First-principles data

We ran PBEsol+SOC on a RuCoNi2(11-20) slab in R-3m, No. 166 (7.6 Å film) and found that its WF is 4.55 eV.
We ran r2SCAN+D3(BJ) on Ga8TeSe5S2 in Pm, No. 6 and found that its lattice parameter along the a axis is 6.481 Å, its unit cell dimension b is 3.758 Å and its c lattice constant is 16.20 Å.
When the (110) surface plane of NiWO4 (nickel tungstate) in P2/c, No. 13 (7.1 Å film) is calculated with HSE (remark: not the ground state), the calculated electronic band gap is 3.39 eV. As measured, NiWO4 (P2/c) has an optical gap of 3.0 eV (from a Tauc plot that assumes an indirect gap, at room temperature, by optical absorption, on a platelet of compacted powder).
We ran GGA-PBEsol on a Si_Cu center in Cu2GeS3 (copper germanium sulfide) in Imm2, No. 44 (25% Si) and found that its DOS near EF (about ±0.4 eV) is 0.284 states/eV per atom.